DFT results

| formula | space group | system | theory | remark | result | expt. |
|---|---|---|---|---|---|---|
| Au3Ag2Rb | No. 191 | (11-20) surface | r2SCAN meta-GGA | - | surface energy 0.69 J/m² | - |
| Rh2PtNiO6 | No. 146 | - | r2SCAN+U | the magnetic order is undecided | magnetic moment 0.20 μB per atom | - |
| IrPtO2 | No. 166 | - | SCAN | - | density 14.20 g/cm³; states at Fermi level 0.10 per eV per atom | - |
| Ra2Pt2Ag | Immm | - | DFT (PBEsol) | - | magnetic moment 0.00 μB per atom | - |
| Zn3Sc8B12 | No. 44 | - | r2SCAN meta-GGA | - | volume 11.7 Å³ per atom | - |
| zinc silicon arsenide (ZnSiAs2) | No. 33 | - | G0W0 with spin-orbit coupling | - | calculated band gap 1.81 eV | ZnSiAs2 (I-42d): band gap = 1.7 eV |
| SnAuHgRbTe4 | No. 5 | - | r2SCAN meta-GGA | - | formation energy -0.45 eV per atom | - |
| palladium(II) chloride (PdCl2) | No. 55 | - | a learned potential, harmonic, on a structure that the potential relaxed and DFT didn't | - | lowest optical phonon at Γ (negative if imaginary) by a learned potential -9 cm⁻¹; highest phonon at Γ without the LO shift by a learned potential 359 cm⁻¹; lowest phonon among the waves that double the cell (negative if imaginary) by a learned potential -9 cm⁻¹; top of the phonon spectrum by a learned potential 375 cm⁻¹ | - |
| In2Cu2Pd5 | No. 65 | - | r2SCAN meta-GGA | - | volume 15.2 Å³ per atom | - |
| Bi2Nd3O2 | No. 139 | (101) surface | r2SCAN+rVV10 | - | surface energy 0.90 J/m² | - |
| NbHfBa2O6 | No. 225 | - | r2SCAN meta-GGA | the magnetic order is undecided | largest atomic moment 0.18 μB; magnetisation 0.00 T; size of the spin polarisation at Fermi level 0.00 %; lead of parallel spins over the best other order -4 meV per magnetic atom | - |
| Cs2WO6Te | No. 198 | - | HSE06 hybrid DFT | - | calculated band gap 4.91 eV | - |
| zinc-blende boron arsenide | - | - | r2SCAN meta-GGA | - | formation energy -0.10 eV per atom | - |
| La2O4 | No. 71 | - | r2SCAN meta-GGA | - | formation energy -3.06 eV per atom | - |
| inverse trirutile WV2O6 | - | - | r2SCAN+U | - | volume 10.7 Å³ per atom | volume = 10.54 Å³/atom (diffraction) |
| ScZr4B6C2 | R-3m | - | r2SCAN meta-GGA | - | magnetic moment 0.00 μB per atom | - |